Simulation summary

compound	space group	functional	volume [Å^3/atom]	measured
triclinic MgTcH8 (magnesium technetium hydride)	P-1	DFT-r2SCAN	7.9	-
tetragonal CsCd4Sb3 (cesium cadmium antimonide)	P4/mmm	r2SCAN+rVV10	31.7	-
SrCaO2	R-3m	r2SCAN+rVV10	15.3	-
cubic Li-Tl compound Li3Tl	Fm-3m	DFT-r2SCAN	18.3	volume 18.55 Å³/atom (diffraction)
tetragonal GeN2Zn	P-4m2	DFT-r2SCAN	11.3	GeN2Zn (Pna21): volume 11.40 Å³/atom (diffraction)
CsK2AuO2	Pnnm	DFT-r2SCAN	24.6	CsK2AuO2 (Pnma): volume 23.91 Å³/atom (diffraction)
cubic Fe-Be compound FeBe3	Pm-3m	DFT-PBE	8.5	-
monoclinic Br2Cs2HgO	C2/m	r2SCAN+rVV10	32.8	-
orthorhombic W-Os compound WOs3	Pnma	DFT-PBE	14.8	-
hexagonal ReTc2C (rhenium technetium carbide)	P-6m2	DFT-r2SCAN	12.1	-
pyrite-type P2Pt	-	r2SCAN+rVV10	15.5	volume 15.40 Å³/atom (diffraction)
hexagonal CCaF2O3Ra	P63/mmc	DFT-PBEsol	13.8	-
tetragonal Rb2HgF4 (rubidium mercury fluoride)	P4/mmm	DFT-HSE06	18.8	-
Ba2HgWO6	C2	HSEsol	19.6	-
rhombohedral FeO6Se2Tl	R3	DFT-PBE	17.9	-
Ba2VO3F3	Cm	DFT-r2SCAN	15.0	-
LaTh2SiN5	I4/mcm	DFT-r2SCAN	14.3	-
orthorhombic HfPdAs (hafnium palladium arsenide)	Pnma	DFT-r2SCAN	16.8	-
HfBe3B2	P6/mmm	DFT-PBE	9.1	-
Sc2SnF8	Cmmm	r2SCAN+rVV10	16.5	-
Li2SiF6	P21212	DFT-r2SCAN	9.6	-
fergusonite LaNbO4	-	DFT-r2SCAN	14.0	volume 13.85 Å³/atom (diffraction)
Ba5Zn2ON4	I4/mmm	DFT-r2SCAN	22.3	-
cubic LaB6 (lanthanum boride)	Pm-3m	DFT-r2SCAN	10.2	volume 10.26 Å³/atom (diffraction)
hexagonal Ba-Zn-Pb compound BaZnPb	P63/mmc	DFT-r2SCAN	33.0	volume 32.34 Å³/atom (diffraction)
rhombohedral Ni-Pd compound NiPd	R-3m	DFT-r2SCAN	13.1	-
rhombohedral AgAuTcI6 (silver gold technetium iodide)	R3	r2SCAN+rVV10	32.9	-
monoclinic CrLaO6Sb	P2/c	r2SCAN+U	13.3	-
orthorhombic F4ORbTa	Immm	r2SCAN+rVV10	20.1	-
tetragonal RbSrTaO4 (rubidium strontium tantalum oxide)	P4/nmm	DFT-r2SCAN	15.5	-
trigonal BiCsO8S2	P-3	DFT-r2SCAN	17.4	-
monoclinic TaO2 (tantalum oxide)	P21/c	DFT-r2SCAN	11.7	TaO2 (I41/a): volume 11.31 Å³/atom (diffraction)